First-principles data

With DFT-r2SCAN, we obtain for Y2InGaS6 in P-6m2 (at 1.5 gigapascals) an average volume per atom of 23.3 Å^3/atom.

Calculations on Cd4SeSTe2 in P2/m with DFT-PBEsol yield an average volume per atom of 23.9 Å^3/atom.

Calculations on B4NPAs2 in R3m with DFT-PBEsol yield an average volume per atom of 11.2 Å^3/atom.

Calculations on Ga3Al2InN3P3 in P31m (+1.5% biaxial strain in the (11-20) plane) with DFT-PBE yield an average volume per atom of 16.6 Å^3/atom.

Calculations on Ag2PbO2 in C2/c (-2% uniaxial strain along [100]) with WC yield an average volume per atom of 17.2 Å^3/atom. As measured, unstrained Ag2PbO2 (C2/c) has a volume of 17.34 Å³/atom (diffraction).

Calculations on Na5LiF6 in C2/m (-1.5% uniaxial strain along [100]) with DFT-PBEsol yield an average volume per atom of 11.7 Å^3/atom.

Calculations on α-quartz silica ((11-20) plane strained biaxially by +2%) with DFT (LDA) yield an average volume per atom of 11.8 Å^3/atom. In the lab, unstrained SiO2 (P3221) shows a volume of 12.55 Å³/atom (diffraction).

With SevenNet-l3i5 (machine-learned potential), we obtain for HfSnO4 in P21/c an average volume per atom of 12.7 Å^3/atom.

With MACE-MPA-0 (machine-learned potential), we obtain for Y3LuSi6N8O6 in Cm an average volume per atom of 11.9 Å^3/atom.

With MACE-MPA-0 (machine-learned potential), we obtain for titanium orthosilicate (TiSiO4) in C2 an average volume per atom of 18.4 Å^3/atom.

Calculations on NbV4Si3 in I4/mcm (+3.6% biaxial strain in the (001) plane) with DFT-PBEsol yield an average volume per atom of 14.1 Å^3/atom.

With DFT-PBE, we obtain for alpha-gallium ((100) plane strained biaxially by -1%) (remark: doubtful: the k-mesh, or the interpolation on it, may be too coarse) an average volume per atom of 20.1 Å^3/atom. When unstrained Ga (Cmce) is measured, the volume is 19.47 Å³/atom (diffraction).